Benchmark for K3Ga3As4 (Pnna)

### Volume
| source | value | notes |
|---|---|---|
| r2SCAN+rVV10 | 26.09 Å³/atom | calculated |
| lab | 25.83 Å³/atom | diffraction |